Crystal & Space group & Case & measured & Functional & Remark & Result \\
\hline
rhombohedral NiPdSi$_{4}$ & R$\bar{3}$m, #166 & - & - & DFT-PBEsol & - & density of states within about 0.2 eV of the Fermi level 0.345 states/eV per atom \\
trigonal AgAu$_{4}$CuSn$_{6}$ & P3m1, #156 & - & - & PBE+D3(BJ) & - & density of states within about 0.4 eV of the Fermi level 0.338 states/eV per atom \\
rhombohedral HfN$_{5}$Ti$_{2}$Zr$_{2}$ & R3m, #160 & -1.5% isotropic strain within the (0001) plane & - & DFT-PBE & - & density of states within about 0.2 eV of the Fermi level 0.350 states/eV per atom \\
monoclinic Cd$_{6}$MgSeTe$_{6}$ & Cm, #8 & - & - & PET-OMAD-S (machine-learned potential) & - & formation energy -0.46 eV/atom \\
tetragonal AgBrS$_{4}$ & I4$_{1}$/a, #88 & - & - & PET-OMat-S (machine-learned potential) & doubtful: it relaxed to a cell whose proportions differ from the given one's by over 8%; without LO-TO splitting & highest zone-center phonon frequency 617 cm-1 \\
orthorhombic Al$_{2}$GaN$_{3}$ & Immm, #71 & +2% isotropic strain within the (001) plane & Al2GaN3 (alloy, P63mc): band gap = 4.87 eV (film, optical transmittance and reflectance) & DFT-r2SCAN & - & calculated band gap 2.88 eV \\
tetragonal N$_{2}$TiZr & P4/mmm, #123 & +1.2% isotropic strain within the (001) plane & - & DFT-PBE & - & volume 11.2 Å³/atom \\
Mg3ZnO4 & R-3m & - & - & PW91 & doubtful: it includes the strain energy of another functional's geometry & energy relative to the P4/mmm structure 2.43 meV/atom \\
rhombohedral As$_{2}$Cu$_{4}$K & R$\bar{3}$m, #166 & -1.5% isotropic strain within the (0001) plane & - & DFT-PBE & - & density of states within about 0.2 eV of the Fermi level 0.266 states/eV per atom; energy relative to the unstrained cell 5.061 meV/atom; mean in-plane stress, positive in tension -2.846 GPa \\
tetragonal As$_{2}$Co$_{2}$Ho & P4/nmm, #129 & - & - & DFT-PBE & - & volume 15.6 Å³/atom \\
trigonal Ga$_{4}$In$_{4}$S$_{3}$Se$_{5}$ & P3m1, #156 & - & - & PET-OMat-S+D3(BJ) (machine-learned potential) & - & volume 25.7 Å³/atom \\
tetragonal CdO$_{2}$Sn & P4/nmm, #129 & - & - & DFT (LDA) & - & mean electron effective mass 0.45 m_e \\